orthorhombic Fe3Co (space group Imma, no. 74) by DFT-r2SCAN => spectral extent of optical hyperbolicity 0.00 eV, avg. Im ε_inter for λ from 800 to 2500 nm 26
rhombohedral K4CdAs2 (space group R-3m, no. 166) by r2SCAN+rVV10 => V/N 37.6 A^3/atom [experiment: volume = 38.42 Å³/atom (diffraction)]
tetragonal aluminum arsenide (space group P42/mnm, no. 136) by DFT-r2SCAN => bandgap (r2SCAN, SOC not included) 1.79 eV [experiment: AlAs (F-43m): band gap = 2.16 eV]
triclinic MgFe4(PO4)4 (space group P-1, no. 2) by r2SCAN+U shifted to the HSE06 gap => refractive index for 589 nm light polarised at an angle of 5° to the b-axis 1.68, refractive index along c* at a wavelength of 589 nm 1.75, index of refraction at 589 nm approximately perpendicular to the bc-plane 1.77
inverse spinel nickel gallate (space group P4122, no. 91) by DFT-HSE06 => calculated direct band gap 3.70 eV [experiment: NiGa2O4 (alloy, Fd-3m): band gap = 3.8 eV (film, spectroscopic ellipsometry)]
tetragonal Fe2NiAl (space group P4/mmm, no. 123) by DFT-r2SCAN => ε2^inter(0.5 eV) 57, ε2^inter(0.75 eV) 55, ε2^inter(1 eV) 38, ε2^inter(1.25 eV) 35, ε2^inter(1.5 eV) 31, ε2^inter(2 eV) 16
Tl6CoCl8 (space group R-3m) by r2SCAN+U+rVV10 => energy separation between the spin-up and spin-down valence band maxima 0.11 eV, energy separation between the spin-up and spin-down conduction band minima 0.11 eV
Mn6Ga2N (space group P4/mmm) by DFT-r2SCAN => absorption cross section per particle volume (C_abs/V) for a small sphere immersed in water, 400 to 700 nm 17 μm²/μm³, absorption cross section per particle volume (C_abs/V) for a small sphere immersed in water, 700 to 1350 nm 6.6 μm²/μm³
rhombohedral Mg12Zn6Ga (space group R-3, no. 148) by DFT-r2SCAN => Zn 3d PDOS at EF (states/eV/Zn atom) 0.006, Ga 4s PDOS at EF (states/eV/Ga atom) 0.050, Ga 4p PDOS at EF (states/eV/Ga atom) 0.53
PdIrF6 (space group P-31c), 193Ir Mössbauer spectrum by DFT-r2SCAN => Ir isomer shift relative to Ir metal -1.72 mm/s
tetragonal LaMg2Ag4 (space group I4/mmm, no. 139) by DFT-r2SCAN => reflectivity at 450 nm 57 %, reflectivity at 550 nm 67 %, reflectivity at 633 nm 67 %, reflectivity at 650 nm 67 %
hexagonal Ti2AuAl3 (space group P63/mmc, no. 194) by DFT-r2SCAN => Ti-site Vzz -2.00 ×10²¹ V/m², asymmetry parameter of the electric field gradient at Ti 0.00, Ti quadrupolar coupling magnitude 11.9 MHz, highest-frequency Ti NQR line 2.55 MHz, Al-site Vzz 0.38 ×10²¹ V/m², asymmetry parameter of the electric field gradient at Al 0.01